- Co8BC3 (space group #12), moments aligned ferromagnetically: PBEsol volume 8.9 Å³/atom
- Ga3PAs2 (space group #119): GFN1-xTB (tight binding) volume 23.5 Å³/atom
- VCr (space group #74): HSE06 volume 12.0 Å³/atom
- willemite-II Si3N4, +0.5% isotropic strain within the (001) plane: GFN1-xTB (tight binding) volume 10.5 Å³/atom [expt.: unstrained Si3N4 (P63/m): volume 10.39 Å³/atom (150 K, diffraction)]
- Mn3ZnC2 (space group #194), spin-unpolarized: HSE06 volume 9.7 Å³/atom
- Li2AlH5 (space group #123): r²SCAN+SOC volume 10.1 Å³/atom
- W3MoS8 (space group #44): rev-vdW-DF2 volume 17.9 Å³/atom
- LaCuPb (space group #186), -0.75% isotropic strain within the (10-10) plane: PET-OMAD-S (machine-learned potential) volume 24.2 Å³/atom
- chalcopyrite CdSiAs2, -2.25% isotropic strain within the (100) plane: r2SCAN volume 23.4 Å³/atom
- LaRuCoSi2 (space group I-4m2): r2SCAN volume 17.0 Å³/atom
- Sr2CuO2ClBr (space group #107): AM05 volume 18.8 Å³/atom
- Co21NiPt2 (space group Immm), at 1.5 GPa: EAM (force field) volume 11.3 Å³/atom
- CoPtAl2 (space group #1): PBEsol volume 13.2 Å³/atom
- BaLa2O2 (space group #139), +3% isotropic strain within the (110) plane: r2SCAN volume 36.5 Å³/atom
- Hg3Zn4Te7 (space group #160): MACE-MPA-0 (machine-learned potential) volume 32.8 Å³/atom
- PNO (space group #9): AM05 volume 12.4 Å³/atom
- TiHfN2 (space group #166), P = 2 GPa: PBEsol volume 10.4 Å³/atom
- Ba2CaRuS6 (space group #87): PBEsol volume 23.1 Å³/atom
- AlNi5 (space group #65): PBEsol volume 10.7 Å³/atom
- CFN (space group #44): HSE06+D3 volume 17.1 Å³/atom
- Mg2Pd5Ag3Au2 (space group #8), P = 5 GPa: PET-OMat-S (machine-learned potential) volume 15.9 Å³/atom
- Ti5Ru6 (space group #71): PET-OMAD-S (machine-learned potential) volume 14.7 Å³/atom
- V3RhPt4 (space group #38), P = 4 GPa: r2SCAN volume 13.9 Å³/atom
- LiCd2GaSe4 (space group #121): HSE06 volume 26.3 Å³/atom